Computed values

At the DFT (r2SCAN) level, monoclinic Ge3Si5 [Pm] shows a formation enthalpy of 0.02 eV/atom.
According to HSE06@PBE, rhombohedral CdHgS2(11-20) surface [R3m] (6.2 Å thick layer) has a VBM depth below vacuum of 6.30 eV.
At the DFT (PBE) level, orthorhombic Ag2PdO2(010) surface [Immm] (9.1 Å thick layer) shows an electron work function of 5.09 eV.
At the DFT-LDA level, a 2D form of orthorhombic GeSe (2 layers thick) shows a computed bandgap of 0.95 eV. In the lab, GeSe (Pnma) shows a band gap of 1.26 eV (nanostructure, 4 layers, diffuse reflectance).
According to MS2, hexagonal ZrWN2 [P-6] has a cell volume per atom of 11.6 Å3/atom.
According to DFT (PBE), the (11-20) surface of YAlInN3 [P3m1] (8.1 Å film) has a VBM depth below vacuum of 3.65 eV.
At the r2SCAN+rVV10 level, monoclinic TaNbP2 [Pc] (remark: doubtful: it includes the strain energy of another functional's geometry) shows a formation enthalpy of -1.08 eV/atom.
At the PBE0 level, a sheet of SnBiSbTe4 [R3m] (2 layers) (remark: doubtful) shows an EA of 4.23 eV.
At the r2SCAN+SOC level, a (100)-oriented film of Pt2GeSi (thickness: approx. 7 Å, indexing: ordered cell, substitution: Sn for outermost Ge) shows an electronic density of states near the Fermi level (within about 0.2 eV) of 0.359 states/eV per atom.
According to DFT (PBEsol), the Sb_Si defect in rhombohedral Si [R-3m] (-2.4% biaxial strain in the (111) plane, 1/32 doping) has a substitution energy of 1.04 eV.
According to SevenNet-l3i5 (machine-learned potential), rhombohedral ZnSiPAs [R3m] has a formation enthalpy of -0.02 eV/atom.
According to PET-OMat-S (machine-learned potential), orthorhombic IrPtSi2(100) surface [Pmn21] (3.5 Å thick layer) has a surface formation energy of 1.35 J m⁻².
According to optB88-vdW, the Ge_As defect in chalcopyrite MgSiAs2 (1 in every 16 substituted) (remark: doubtful: it includes the strain energy of another functional's geometry) has a substitution energy of 1.40 eV.
At the DFT (r2SCAN) level, the Lu_Y defect in monoclinic YGe3 [C2/c] (1 in every 8 substituted) shows a unit-cell parameter a of 4.003 Å, a b-axis lattice constant of 21.01 Å, a lattice parameter c of 3.906 Å, an avg. dopant–NN distance (10 neighbors) of 3.009 Å and an atomic volume change ΔΩ/Ω0 of -0.648 %.
At the DFT (PBE) level, monoclinic YSc2AlN4 [P2/m] shows a cell volume per atom of 11.7 Å3/atom.
According to DFT (PBE), hexagonal WN [P63mc] has a cell volume per atom of 11.9 Å3/atom. Experiment gives WN (P-6m2) a volume of 10.23 Å³/atom (diffraction).